Hg2PbS2Se [I-4m2] was studied in PBE, where its elastic constant C44 equals -83.29 GPa.
RuNiAl2 [P4/mmm] was studied in PET-OMat-S (machine-learned potential), where its elastic constant C44 equals 104.7 GPa.
KAsTe2 [P4/mbm] was studied in PET-MAD-S 1.6 (machine-learned potential), where its elastic constant C44 equals 6.89 GPa, its Poisson's ratio (Hill average) equals 0.285, its longitudinal speed of sound in a polycrystal equals 2.495 km/s, its transverse speed of sound in a polycrystal equals 1.369 km/s and its elastic Debye temperature equals 139.9 K.
Within vdW-DF-C09, face-centered cubic Rh is found to have an elastic constant C44 of 207.9 GPa, a Poisson's ratio (Hill average) of 0.257, a longitudinal speed of sound in a polycrystal of 6.431 km/s, a transverse speed of sound in a polycrystal of 3.677 km/s and an elastic Debye temperature of 509.2 K. Experiment gives it a C44 of 184 GPa (single crystal), a Poisson's ratio of 0.26 (fcc), a longitudinal speed of sound of 6190 m/s, or 6.19 km/s (fcc, 293 K), a transverse speed of sound of 3470 m/s and a Debye temperature of 480 K (compiled low-temperature limit).
Within MACE-MPA-0 (machine-learned potential), Mg4SSe2Te [P3m1] is found to have an elastic constant C44 of 14.41 GPa, a Poisson's ratio (Hill average) of 0.345, a longitudinal speed of sound in a polycrystal of 4.649 km/s, a transverse speed of sound in a polycrystal of 2.259 km/s and an elastic Debye temperature of 249.2 K.
AlB2P2As [I-4m2] was studied in PET-OMAD-S (machine-learned potential), where its elastic constant C44 equals 87.09 GPa.
Within Stillinger-Weber (force field), CdZnTe2 [P3m1] is found to have an elastic constant C44 of 16.63 GPa, a Poisson's ratio (Hill average) of 0.315, a longitudinal speed of sound in a polycrystal of 3.614 km/s, a transverse speed of sound in a polycrystal of 1.877 km/s and an elastic Debye temperature of 199.0 K.
Within Stillinger-Weber (force field), Cd3Zn3SSe5 [P3m1] is found to have an elastic constant C44 of 27.37 GPa, a Poisson's ratio (Hill average) of 0.280, a longitudinal speed of sound in a polycrystal of 4.435 km/s, a transverse speed of sound in a polycrystal of 2.453 km/s and an elastic Debye temperature of 279.5 K.
Within PET-MAD-S 1.6 (machine-learned potential), Ga2AlP2As [P3m1] is found to have an elastic constant C44 of 40.00 GPa, a Poisson's ratio (Hill average) of 0.245, a Vickers hardness (empirical estimate) of 6.840 GPa, a longitudinal speed of sound in a polycrystal of 5.816 km/s, a transverse speed of sound in a polycrystal of 3.380 km/s and an elastic Debye temperature of 403.6 K.
CoRhNiAl3 [P3m1] was studied in SevenNet-0 (machine-learned potential), where its elastic constant C44 equals 34.65 GPa, its Poisson's ratio (Hill average) equals 0.388, its longitudinal speed of sound in a polycrystal equals 5.766 km/s, its transverse speed of sound in a polycrystal equals 2.470 km/s and its elastic Debye temperature equals 358.2 K.
Within PET-OMAD-S (machine-learned potential), NbGaC2 [P-3m1] is found to have an elastic constant C44 of 68.63 GPa, a Poisson's ratio (Hill average) of 0.338, a longitudinal speed of sound in a polycrystal of 6.503 km/s, a transverse speed of sound in a polycrystal of 3.220 km/s and an elastic Debye temperature of 461.0 K.
CoNiB2 [P4/mmm] was studied in MACE-MPA-0 (machine-learned potential), where its elastic constant C44 equals 133.0 GPa, its Poisson's ratio (Hill average) equals 0.337, its longitudinal speed of sound in a polycrystal equals 8.475 km/s, its transverse speed of sound in a polycrystal equals 4.202 km/s and its elastic Debye temperature equals 712.0 K.
HfTiMoN3 [P3m1] was studied in PET-OMAD-S (machine-learned potential), where its elastic constant C44 equals 158.8 GPa, its Poisson's ratio (Hill average) equals 0.364, its longitudinal speed of sound in a polycrystal equals 5.997 km/s, its transverse speed of sound in a polycrystal equals 2.771 km/s and its elastic Debye temperature equals 427.9 K.
wurtzite InAs was studied in r2SCAN+SOC, where its elastic constant C44 equals 23.28 GPa, its Poisson's ratio (Hill average) equals 0.287, its Vickers hardness (empirical estimate) equals 4.250 GPa, its longitudinal speed of sound in a polycrystal equals 4.128 km/s, its transverse speed of sound in a polycrystal equals 2.255 km/s and its elastic Debye temperature equals 245.2 K. Experimentally, InAs (F-43m) has a Poisson's ratio of 0.28 (polycrystal), a Knoop hardness of 380 kgf/mm² (25 g load, orientation-dependent), a longitudinal speed of sound of 4.28 km/s and a transverse speed of sound of 2.35 km/s. Experimentally, InAs (sphalerite, F-43m) has a Debye temperature of 249 K (0 K).
Within SevenNet-l3i5+D3(BJ) (machine-learned potential), InGaSe2 [R3m] is found to have an elastic constant C44 of 7.05 GPa and a Poisson's ratio (Hill average) of 0.312.
NbTaCSi [R3m] was studied in MACE-MPA-0 (machine-learned potential), where its elastic constant C44 equals 40.53 GPa, its Poisson's ratio (Hill average) equals 0.365, its longitudinal speed of sound in a polycrystal equals 5.194 km/s, its transverse speed of sound in a polycrystal equals 2.397 km/s and its elastic Debye temperature equals 331.5 K.